When Sc2Pd2ZnAu (Amm2) is calculated with r2SCAN+SOC, the V/N is 17.0 Å³ per atom.
When Sn$_{8}$AuAg (C222, #21) (-1% (100) biaxial strain) is calculated with PBEsol, the V/N is 24.7 Å³ per atom.
When CdCa$_{2}$IBr$_{5}$ (Cm, #8) (-1.2% axial strain in the [010] direction) is calculated with HSE06+D3(BJ), the V/N is 31.1 Å³ per atom.
We ran PBEsol on Bi$_{2}$O$_{2}$Se (bismuth oxyselenide) (I4/mmm, #139) (-0.5% axial strain in the [100] direction) and found that its V/N is 18.2 Å³ per atom. Experimentally, unstrained Bi2O2Se (I4/mmm) has a volume of 18.49 Å³/atom (diffraction).
When Zn$_{3}$Ge$_{3}$P$_{3}$SbAs$_{2}$ (Cm, #8) is calculated with SG4, the V/N is 21.8 Å³ per atom.
We ran vdW-DF2 on CsNbO3 (R3m) and found that its V/N is 16.8 Å³ per atom. Experimentally, CsNbO3 (P21/c) has a volume of 18.67 Å³/atom (diffraction).
We ran LDA on Hf3Te2SeH3I3 (Cm) and found that its V/N is 20.6 Å³ per atom.
When SnHgCuNaS$_{4}$ (I$\bar{4}$, #82) is calculated with r2SCAN+SOC, the V/N is 23.8 Å³ per atom.